Ba2ZrSnO6 (P4/mmm), -1% axial strain in the [001] direction by rigid-ion Morse (force field) -> atomic volume 14.3 Å³ per atom
CSiO4 (P2_1) by DFT-PBEsol -> atomic volume 9.9 Å³ per atom
ordered Ta0.5Nb0.5O2 (Cmmm) by PET-OMat-S (machine-learned potential) -> atomic volume 12.2 Å³ per atom
HfV2H4 (I4_1/a), (001) biaxial strain, ε = -1% by PET-OMat-S (machine-learned potential) -> atomic volume 8.1 Å³ per atom
Ba2PbSnO6 (P4/mmm), (001) biaxial strain, ε = +0.5% by DFT-r2SCAN -> atomic volume 15.1 Å³ per atom
Ag6AlBi (Pmm2) by DFT-PBE -> atomic volume 19.3 Å³ per atom
BaClI (F-43m) by MACE-MPA-0 (machine-learned potential) -> atomic volume 41.4 Å³ per atom
MgLiSn (F-43m) by DFT (LDA) -> atomic volume 20.4 Å³ per atom
zinc-blende InSb (F-43m) by SCAN -> atomic volume 34.3 Å³ per atom [expt.: volume = 33.85 Å³/atom (diffraction)]
MgAgN (Pnma) by DFT-PBEsol -> atomic volume 12.9 Å³ per atom
3C-SiC (F-43m), P = 5 GPa by PET-MAD-S 1.6 (machine-learned potential) -> atomic volume 10.1 Å³ per atom [expt.: SiC (F-43m) at ambient pressure: volume = 10.35 Å³/atom (diffraction)]
MoReSe4 (P-6m2) by PBE+D3(BJ) -> atomic volume 19.4 Å³ per atom
half-Heusler TiPtGe (F-43m), (111) biaxial strain, ε = -0.5% by DFT-r2SCAN -> atomic volume 17.4 Å³ per atom
V2S5 (Cmmm), initialized in the P2/m phase by PET-OMat-S (machine-learned potential) -> atomic volume 22.0 Å³ per atom
ZrO2 (P42/nmc), -1.2% uniaxial strain along [001] by MACE-MPA-0 (machine-learned potential) -> atomic volume 11.7 Å³ per atom [expt.: unstrained ZrO2 (P42/nmc): volume = 11.16 Å³/atom (diffraction)]
MnFe3Co2Ni2 (Fmmm), (001) biaxial strain, ε = -1% by PET-OMat-S (machine-learned potential) -> atomic volume 11.5 Å³ per atom